DFT results

formula & space group & case & method & remark & result & experimental value \\
\hline
Ba4SbNbS8 & C2/m & +2.4% uniaxial strain along [010] & PBE & doubtful & density of states within about 0.4 eV of the Fermi level 0.183 states/eV per atom; energy relative to the unstrained cell 3.900 meV/atom & - \\
YGa2N3 & P-3m1 & - & PET-MAD-S 1.6 (machine-learned potential) & - & volume 11.0 Å³ per atom & - \\
ordered Al0.5In0.5Cu & P2/m & - & SevenNet-l3i5 (machine-learned potential) & doubtful: it relaxed to a cell whose proportions differ from the given one's by over 8%; without LO-TO splitting & top optical phonon 272 cm⁻¹ & - \\
R8 germanium & - & +2.4% isotropic strain within the (0001) plane & r2SCAN & doubtful: the average over energy may be far from the value at the Fermi level itself, and can even change the other way & density of states within about 0.2 eV of the Fermi level 0.096 states/eV per atom & - \\
ScAlN2 & P-6m2 & +3% shear strain between [1-100] and [0001] & B3LYP & - & calculated band gap 3.51 eV & - \\
HfTe2 & P-3m1 & at 4 GPa & PBE+D3(BJ) & - & volume 26.0 Å³ per atom & - \\
tricalcium tungstate (Ca3WO6) & R-3 & +2% isotropic strain within the (0001) plane & CHGNet 0.3.0 (machine-learned potential) & - & volume 14.7 Å³ per atom & unstrained Ca3WO6 (P21/c): volume = 12.91 Å³/atom (diffraction) \\
Sc2CuSnN4 & P-6m2 & - & PET-OMAD-S (machine-learned potential) & - & energy of formation -0.61 eV per atom & - \\
NaCl-type potassium bromide & - & - & GLLB-SC & - & hole mass (harmonic mean over directions) 1.731 m_e & - \\
Li2TaPO6 & R-3 & - & PBE & - & mean electron mass 1.18 electron masses & - \\
In2TeP & Ama2 & - & WC & - & energy of formation -0.01 eV per atom & - \\
Na2NiO2 & Immm & - & MACE-MPA-0 (machine-learned potential) & - & energy relative to the Cmc21 structure 1.73 meV/atom & - \\
MnFePdNi & P4mm & +2.25% shear strain between [100] and [001] & LDA & - & density of states within about 0.2 eV of the Fermi level 0.821 states/eV per atom; mean Fermi velocity 3.157 10⁵ m/s; spin polarisation near the Fermi level -46.17 %; largest spin moment on one atom 3.443 μB & - \\
Sc2Ge2Te5 & P-3m1 & -1.6% isotropic strain within the (0001) plane & r2SCAN & - & calculated band gap 0.52 eV & - \\
Sr2TiSnO6 & Fm-3m & - & PBEsol & - & lattice constant a 7.955 Å; density 5.776 g/cm³; mean distance to the nearest neighbour 2.127 Å; shortest distance from O to its first shell of neighbours 1.944 Å; longest distance from O to its first shell of neighbours 2.033 Å & - \\
beta-GaS & P63/mmc & +1.5% biaxial strain in the (0001) plane & PBEsol+D3(BJ) & - & volume 21.1 Å³ per atom & unstrained GaS (P63/mmc): volume = 21.57 Å³/atom (diffraction) \\
CaMn3O7 & R-3 & - & PBE+U & - & volume 12.8 Å³ per atom & - \\
KMgP & P4/nmm & - & PBE0@PBE & - & calculated band gap 3.17 eV & - \\
AlB2P3 & Fmm2 & - & PBE+rVV10L & doubtful: it includes the strain energy of another functional's geometry & energy of formation 0.14 eV per atom & - \\
KLaTi2O6 & I-42m & - & HSE06 & - & calculated band gap 3.48 eV & - \\
ScAl2N3 & P6_3mc & - & PBE & - & volume 11.9 Å³ per atom & - \\
ordered Hf0.5Ti0.5Se2 & P-4m2 & - & PBE & - & volume 22.8 Å³ per atom & - \\
monoclinic lutetium oxide & - & - & SevenNet-l3i5 (machine-learned potential) & - & energy relative to the Ia-3 structure 57.18 meV/atom & - \\
InGa3Al2As6 & C2 & - & PBE & - & lattice constant a 13.00 Å; lattice constant b 5.818 Å; lattice constant c 8.242 Å; density 4.644 g/cm³; mean distance to the nearest neighbour 2.501 Å; β of the conventional cell 108.3 ° & - \\
beta-cobalt & - & - & PBEsol & - & bulk modulus 241 GPa & bulk modulus = 182 GPa (300 K) \\
ordered Hg0.25Zn0.75S0.5Se0.5 & P3m1 & - & MACE-MPA-0 (machine-learned potential) & - & energy of formation -0.59 eV per atom & - \\
SnSiO4 & Cmmm & -1% uniaxial strain along [100] & r2SCAN & - & calculated band gap 3.08 eV & - \\
TaCrN2 & Imm2 & fixed TaNbN2 cell & optB88-vdW & - & net moment 0.24 μB per atom & - \\
CuSnO2 & P4mm & - & PBE+D3(BJ) & - & density of states within about 0.2 eV of the Fermi level 0.432 states/eV per atom; mean Fermi velocity 3.308 10⁵ m/s & - \\
ordered Mg0.5Cd0.25Zn0.25O & P3m1 & P3m1 chemical order, 30% hetero-pairs & MACE-MPA-0 (machine-learned potential) & - & energy of formation -2.03 eV per atom & - \\
Mg2CaCl6 & C2/m & - & PBE+D3(BJ) & - & lowest optical phonon at the zone centre (negative if imaginary) 58.05 cm⁻¹; mean electronic relative permittivity 2.862; long-wavelength refractive index (mean over directions) 1.692 & - \\
L10 CoNi & P4/mmm & - & LDA & doubtful: it includes the strain energy of another functional's geometry & energy of formation 0.02 eV per atom & - \\